1. monoclinic BaO₆Br₂ (space group C2/c): DFT-HSE06 mean atomic volume 19 Å3/atom [expt.: volume 17.99 Å³/atom (diffraction)]
2. MgCu5Ga2 (space group P4/mmm), neutral Cu-on-Ga antisite (8-fold site), 32-atom cell, from the pure elements: DFT-r2SCAN defect formation energy 0.5 eV
3. monoclinic Hf₂TiSe₆ (hafnium titanium selenide) (space group C2/m): MACE-MPA-0 (machine-learned potential) (remark: doubtful: it includes the strain energy of another functional's geometry) formation energy from the elements -1.3 eV/atom
4. Rb2NaNbOF5 (space group I4mm), Cl substituting for F (4-fold site), 1 in 20: DFT-r2SCAN (remark: doubtful: the average over energy may be far from the value at the Fermi level itself, and can even change the other way) electronic density of states near the Fermi level (within about 0.4 eV) 0.280 states/eV per atom
5. trigonal MgI₂ (magnesium iodide) (space group P3m1): rVV10 average electron effective mass 0.52 m_0
6. monoclinic HgZn₂SeTe₂ (space group Pm): PET-OMAD-S (machine-learned potential) isotropic shear modulus μ (Hill approximation) 18.82 GPa, Hill-averaged Young's modulus 50.03 GPa, Poisson's ratio from the Hill-averaged bulk and shear moduli 0.330
7. rhombohedral LiLa₂FeO₆ (lithium lanthanum iron oxide) (space group R-3), Lu-on-La substitution, Lu doping level: 25%: DFT-HSE06 (remark: not the ground state) theoretical largest spacing between adjacent energy levels near the Fermi level 2.640 eV, theoretical E_LUMO − E_HOMO 2.640 eV, net μ_spin per cell 6 μB, maximum spin magnetic moment on a single atom 2.723 μB
8. ZnSe (space group R3m), (11-20) surface, 8.0 Å film: HSEsol theoretical smallest direct gap 3.078 eV [expt.: bulk ZnSe (F-43m): band gap 2.6 eV (0 K)]
9. tetragonal SrCaGe (strontium calcium germanide) (space group P4/nmm): DFT-r2SCAN Debye temperature (elastic) 256.1 K
10. CdSnAsSb (space group Cc), (010) surface, 13.4 Å film: HSEsol theoretical energy band gap 0.9 eV
11. NbSn2 (space group I4/mmm), (001) surface, 18.5 Å film: DFT-r2SCAN mean NN distance 2.947 Å, distance between the top and bottom atomic planes of the slab 16.71 Å, minimum distance between any two atoms 2.904 Å
12. tetragonal Rb₂CuF₅ (rubidium copper fluoride) (space group P4/mmm): LDA+U theoretical largest spacing between adjacent energy levels near the Fermi level 4.618 eV, theoretical E_LUMO − E_HOMO 1.071 eV
13. monoclinic Sc₂CrC₂ (scandium chromium carbide) (space group C2/m), (001)-oriented surface, 5.5 Å thin film: DFT-PBEsol E_vac − E_F 3.1 eV
14. cubic RhAsS (space group P2₁3): DFT-r2SCAN theoretical energy band gap 1.4 eV [expt.: RhAsS (phase not stated): band gap 1.2 eV]
15. tetragonal Fe₂CoNi₄ intermetallic (space group I4/mmm), (110)-oriented surface, 8.7 Å thin film: DFT-r2SCAN theoretical energy band gap 0.0 eV
16. trigonal RbHgBiBr₆ (rubidium mercury bismuth bromide) (space group P312), neutral F interstitial, simulation box of 27 atoms: DFT-r2SCAN net μ_spin per cell 1 μB, maximum spin magnetic moment on a single atom 0.240 μB
17. CaHgO2 (space group P63/mmc), (11-20) surface, 7.1 Å film: DFT-r2SCAN theoretical smallest direct gap 2.668 eV
18. monoclinic YScTa₂O₈ (yttrium scandium tantalum oxide) (space group P2): DFT-r2SCAN absorption edge at α = 10 μm⁻¹ 4.990 eV, reflectivity at 589 nm 14.08 %, RI at 589 nm 2.201, imaginary part of the refractive index at 589 nm 0.000, RI at 193 nm 2.506, imaginary part of the refractive index at 193 nm 1.441
19. Pd2NiAg3Sn2 (space group Pm), Pt substituting for Pd (site 2 of 2), 1 in 8: HSE03 electronic density of states near the Fermi level (within about 0.4 eV) 0.362 states/eV per atom
20. trigonal Ga₂₃GeSe₁₂S₁₂ (space group P31m): r2SCAN-L maximum spin magnetic moment on a single atom 0.182 μB
21. rutile SnO₂ (space group P4₂/mnm): SevenNet-l3i5 (machine-learned potential) mean atomic volume 13 Å3/atom [expt.: volume 11.97 Å³/atom (diffraction)]
22. monoclinic SO₃ (space group P2₁/c), Sb-on-S substitution, 1 of 8 replaced: HISS (remark: doubtful) theoretical largest spacing between adjacent energy levels near the Fermi level 3.541 eV
23. monoclinic CsBr₂ (cesium bromide) (space group C2/m): r2SCAN+D3(BJ)-ATM+SOC formation energy from the elements -1.6 eV/atom
24. Mg7In (space group C2/m), neutral Mg vacancy (next to 2 In and 10 Mg), 32-atom cell: DFT-r2SCAN average displacement of first-nearest-neighbor atoms away from the defect site -0.028 Å, maximum displacement of a host atom from its unrelaxed position 0.098 Å
25. monoclinic In₅GaSb₆ (indium gallium antimonide) (space group C2), (100)-oriented surface, 13.7 Å thin film: DFT-r2SCAN EA 4.0 eV
26. Ga5Al2P5As2 (space group Cm), neutral P vacancy (site 1 of 5), 28-atom cell, from the pure elements: SCAN+rVV10 (remark: doubtful: it includes the strain energy of another functional's geometry) defect formation energy 3.8 eV
27. hexagonal GdNiAl intermetallic (space group P-62m): SevenNet-0 (machine-learned potential) isotropic shear modulus μ (Hill approximation) 21.98 GPa, Hill-averaged Young's modulus 61.06 GPa, C11 118.1 GPa, C12 70.90 GPa, C13 84.94 GPa, C33 107.2 GPa
28. tetragonal YRhAu₂ intermetallic (space group P4/mmm), Lu-on-Y substitution, 1 of 8 replaced: DFT-PBEsol electronic density of states near the Fermi level (within about 0.4 eV) 0.171 states/eV per atom
29. tetragonal Ti₃Co₄Al intermetallic (space group P4/mmm), Ga-on-Al substitution, 1 of 4 replaced: DFT-PBEsol electronic density of states near the Fermi level (within about 0.4 eV) 0.872 states/eV per atom, spin polarisation of the electronic states near the Fermi level 19.21 %, net μ_spin per cell 9.954 μB, maximum spin magnetic moment on a single atom 0.706 μB
30. monoclinic Zr₅NO₂ (space group C2/c): DFT-PBEsol Debye temperature (elastic) 530.8 K
31. Hf2Sn2S5Te3 (space group Cm), neutral Sn interstitial, 36-atom cell: DFT (LDA) electronic density of states near the Fermi level (within about 0.4 eV) 0.227 states/eV per atom
32. triclinic Hg₂Zn₅S₆Se (space group P1), neutral Hg vacancy defect (next to 2 S and 2 Se), simulation box of 28 atoms: DFT-r2SCAN theoretical largest spacing between adjacent energy levels near the Fermi level 1.322 eV, theoretical E_LUMO − E_HOMO 1.322 eV